DFT results

At the r²SCAN level, V₆C₂N in P3̄1m shows an average interband contribution to Im(ε) in the 800–2500 nm range of 39.
According to r2SCAN+rVV10, the 121Sb Mössbauer spectrum of MnSb₄Se₇ in Cm has an average isomer shift relative to InSb of -6.44 mm/s.
According to r²SCAN, Mn₆NiPt in P4/mmm has a volume magnetization μ0M of 0.84 T and a spin polarization ratio at the Fermi level of -15 %.
At the r2SCAN + SOC level, RaSn₂Cl₆ in C2/m shows a magnitude of the valence-band spin splitting of 0.00 meV, a valence-band spin-splitting constant of 0.00 eV Å, a magnitude of the conduction-band spin splitting of 0.00 meV and a spin-splitting parameter α of the conduction band of 0.00 eV Å.
According to r²SCAN, NiGa4 in Im-3m has a mean Ni Bader volume of 12.9 Å³ and a mean Ga Bader volume of 17.9 Å³.
At the r2SCAN+rVV10 level, La₆Ag₂ON in P2₁/c shows a zz component of the Ag electric-field-gradient tensor in its principal axis system of 1.35 ×10²¹ V/m², a quadrupole asymmetry parameter for silver of 0.57, a zz component of the O electric-field-gradient tensor in its principal axis system of -0.63 ×10²¹ V/m², a quadrupole asymmetry parameter for oxygen of 0.97, a magnitude of CQ(O) of 0.392 MHz and a highest zero-field quadrupole resonance frequency of the O nuclei of 0.104 MHz.
According to r2SCAN+rVV10, Sn₂Se₃ in R3̄m has a shortest Sn–Se distance of 2.74 Å.
According to r²SCAN, ScZr₂Mn in I4/mmm has a bare plasma frequency ωpl of 2.37 eV, a √⟨v_F²⟩ of 2.12 ×10⁵ m/s, a product of electrical resistivity ρ and carrier mean free path λ of 21.6 ×10⁻¹⁶ Ω m², an ωp,min of 2.13 eV, a maximum Drude plasma frequency of 2.48 eV and a best-axis ρλ of 19.1 ×10⁻¹⁶ Ω m².
At the r²SCAN level, Y₃Pt₂ZnIn₃ in P6̄2m shows a stiffness coefficient c11 of 160 GPa, a stiffness coefficient c12 of 52.3 GPa, a stiffness coefficient c13 of 82.0 GPa, a stiffness coefficient c33 of 112 GPa and a stiffness coefficient c44 of 60.5 GPa.
At the r2SCAN+rVV10 level, Ba2YAg5Se6 in C2/m shows a stiffness coefficient c44 of 14.8 GPa, a stiffness coefficient c55 of 21.5 GPa, a stiffness coefficient c66 of 28.3 GPa, a stiffness coefficient c15 of 5.5 GPa, a stiffness coefficient c25 of -1.1 GPa and a stiffness coefficient c35 of 15.9 GPa.
At the r2SCAN+rVV10 level, EuIBr in Pnma shows a stiffness coefficient c44 of 22.5 GPa, a stiffness coefficient c55 of 15.7 GPa and a stiffness coefficient c66 of 23.7 GPa.
At the r²SCAN level, Cd(HF)(AsF₆)₂ in P2₁/c shows a cell volume per atom of 13.2 Å3/atom. As measured, it has a volume of 13.16 Å³/atom (200 K, diffraction).